{"compound": "hcp Re", "space_group": "P63/mmc", "system": "+1.2% biaxial strain in the (0001) plane", "method": "r2SCAN", "volume [Å³/atom]": 14.9, "experiment": "unstrained Re (P63/mmc): volume = 14.71 Å³/atom (diffraction)"}